Simulation summary

BEEF-vdW gives the neutral Va_Sr defect in monoclinic SrVP₂O₈ (space group C2/m, no. 12) (48-atom cell) a net spin moment of the cell of 2 μB and a largest spin moment on one atom of 0.631 μB.
DFT-r2SCAN gives hexagonal Ni₆CuGe (space group P6̄m2, no. 187) a density of states within about 0.4 eV of the Fermi level of 0.943 states/eV per atom, a spin polarisation near the Fermi level of -52.71 % and a largest spin moment on one atom of 0.418 μB.
DFT-HSE06 predicts that the (100) surface of SrAuZn2Sn (space group I4mm) (4.4 Å film) has a calculated band gap of 0.0 eV.
HSE03 predicts that the monoclinic Ni₂Al₅(0 0 1) surface (space group C2/c, no. 15) (9.9 Å film) has a calculated band gap of 0.0 eV.
sX-LDA gives the cubic PtPS(0 0 1) surface (space group P2₁3, no. 198) (11.6 Å film) a calculated smallest direct gap of 0.434 eV.
DFT-r2SCAN predicts that the Sc_Lu defect in monoclinic LuVO₄ (space group C2/c, no. 15) (1 in 4) has a lattice constant a of 7.008 Å, a lattice constant b of 10.92 Å, a lattice constant c of 4.954 Å, a mean distance from the doped site to its 8 nearest neighbours of 2.263 Å and a change in volume per atom of -1.960 %.
DFT-HSE06 predicts that the orthorhombic K₂AgVS₄(0 1 0) surface (space group Fddd, no. 70) (6.4 Å film) has an electron affinity of 3.0 eV.
DFT-PBEsol gives the S_Se defect (site 3 of 5) in triclinic Pb₈Sn₂Se₅Te₅ (space group P1, no. 1) (1 in 10) a lattice constant a of 4.407 Å, a lattice constant b of 7.633 Å, a lattice constant c of 18.18 Å, a mean distance from the doped site to its 6 nearest neighbours of 3.002 Å and a change in volume per atom of -0.416 %.
DFT-PBEsol gives the trigonal CaAg₂Se₂(112̄0) surface (space group P3̄m1, no. 164) (4.3 Å film) a surface energy of 0.5 J/m2.
r2SCAN+rVV10 gives a neutral Zn vacancy (site 5 of 5) in Cd5Zn5S8Se2 (space group Cm) (40-atom cell) (remark: doubtful: the moment doesn't fit the electron count, so bands are partly filled on this k-mesh) a net spin moment of the cell of 1.166 μB and a largest spin moment on one atom of 0.234 μB.
r2SCAN+D3(BJ)-ATM+SOC gives the monoclinic Zr₃Nb₂N₅(1 0 0) surface (space group C2/m, no. 12) (4.6 Å film) a work function of 4.3 eV.
Experiment gives In5P3As2 (alloy, F-43m) a band gap of 0.93 eV (film, 4 K, photoluminescence). DFT-PBEsol predicts that the monoclinic In₅P₃As₂(1 0 0) surface (space group C2, no. 5) (18.8 Å film) has a calculated band gap of 0.7 eV.
DFT-PBEsol gives the neutral v_Ni defect in a sheet of NiTeS (36-atom cell) (remark: doubtful) a work function of 4.4 eV.
DFT-PBEsol gives the neutral v_Cu defect in rhombohedral AgCu₆ (space group R3̄, no. 148) (28-atom cell) a density of states within about 0.4 eV of the Fermi level of 0.311 states/eV per atom.
PET-OMat-S (machine-learned potential) gives the (101) surface of MgPd5Ag4 (space group P4/mmm) (12.3 Å film) a surface energy of 1.3 J/m2.
DFT-HSE06 predicts that the Ga_Sn defect (site 1 of 2) in a sheet of Sn₃Se₄ (1 in 12) (remark: doubtful: the cells may differ in a second way, such as a distortion that only some of them made, so their differences needn't come from the stated change) has a work function of 5.6 eV.